Compound & Symmetry & System & Theory & Remark & Theoretical band gap [eV] & experiment \\
\hline
Al$_6$CuRu$_2$ & Immm, #71 & - & HSE06 & - & 0.00 & - \\
Al4CO4 & Cmc21 & - & HSE06 & - & 5.22 & - \\
MnFe$_2$ & C2/m, #12 & +1.5% uniaxial strain along [010] & HSE03 & - & 0.00 & - \\
W$_4$GeC$_2$As & P-6m2, #187 & - & HSE06 & - & 0.00 & - \\
InSe & P63mc & - & GW (G0W0@r²SCAN) & - & 1.33 & InSe (phase not stated): band gap 1.25 eV \\
HfSiC2 & P3m1 & - & HSE06@PBE & - & 1.63 & - \\
C$_6$H$_9$FO$_4$ & P2$_1$2$_1$2$_1$, #19 & at 6 GPa & GW (G0W0@r²SCAN) & - & 7.56 & - \\
Cs$_2$Te$_3$ & Cmc2$_1$, #36 & +2% uniaxial strain along [100] & LDA & - & 0.46 & - \\
B2 RuGa & Pm-3m & -1.5% biaxial strain in the (001) plane & HSEsol & - & 0.00 & - \\
PtSi$_2$ & Pnnm, #58 & on the lattice of PtGe2 & r²SCAN & - & 0.00 & - \\
RuMg$_2$Ca & Cmcm, #63 & - & HSE06 & - & 0.00 & - \\
Ca3Ag2Sn2As4 & P-3m1 & on the lattice of Ca3Ag2Sn2P4 & HSE06 & - & 0.00 & - \\
Nb$_6$C$_5$N & P-31m, #162 & -1.5% biaxial strain in the (0001) plane, other dimensions held & r²SCAN & - & 0.00 & - \\
alpha-LiIO$_3$ & - & +2% uniaxial strain along [0001] & HSE06@PBE & - & 4.64 & unstrained LiIO3 (P63): band gap 4.37 eV (room-temperature experimental gap) \\
D019 GaFe$_3$ & P6$_3$/mmc, #194 & spins 120° order & PBEsol & - & 0.00 & - \\
SrMoS4 & I41/amd & +4.5% biaxial strain in the (001) plane & HSE06 & - & 2.01 & - \\
Bi$_3$Ca$_7$O$_2$ & I4/mmm, #139 & +2.4% biaxial strain in the (001) plane & HSEsol & - & 0.00 & - \\
stannite SnCdCu$_2$S$_4$ & I-42m, #121 & -1% uniaxial strain along [100] & r²SCAN+D3(BJ) & - & 0.35 & unstrained SnCdCu2S4 (tetragonal, I-42m): band gap 1.38 eV \\
Al$_8$Pt$_3$CoRu$_4$ & I4/mmm, #139 & - & PBEsol & - & 0.00 & - \\
cubic double perovskite TaAlSr$_2$O$_6$ & - & - & PBEsol & - & 3.59 & - \\
POF & P2$_1$, #4 & +1.2% uniaxial strain along [001] & SG4 & - & 3.98 & - \\
PtTiO$_4$ & P2/m, #10 & - & HSE06+D3(BJ) & doubtful & 1.36 & - \\
Ni$_2$Pt$_3$Ir$_5$ & Cm, #8 & Cm order with 48% unlike pairs & PBEsol & - & 0.00 & - \\
Bi$_2$OS$_2$ & P4/nmm, #129 & - & TASK & - & 1.61 & band gap 0.99 eV (tetragonal layered, CeOBiS2 type, powder, diffuse reflectance) \\
In$_4$BNP$_4$ & R3m, #160 & -1.2% uniaxial strain along [0001] & HSE06 & - & 0.23 & - \\
Hf$_5$C$_4$As & Immm, #71 & - & HSE06 & - & 0.00 & - \\
PtIrRaSe$_6$ & P312, #149 & - & HSE06 & - & 0.00 & - \\
Al$_2$In$_3$As$_2$Sb$_3$ & R3m, #160 & -2% biaxial strain in the (0001) plane & r²SCANh & - & 0.26 & - \\
Na2CdSiS4 & I-42m & - & r²SCAN & - & 2.31 & - \\
Sn$_2$Fe & Fddd, #70 & no spin & HSE06 & - & 0.00 & - \\
Rh$_5$NiMo$_4$Mg$_2$ & I4/mmm, #139 & -1% biaxial strain in the (001) plane & PBEsol & - & 0.00 & - \\
SnAl$_2$GaLa$_2$ & P-6m2, #187 & - & HSEsol & - & 0.00 & - \\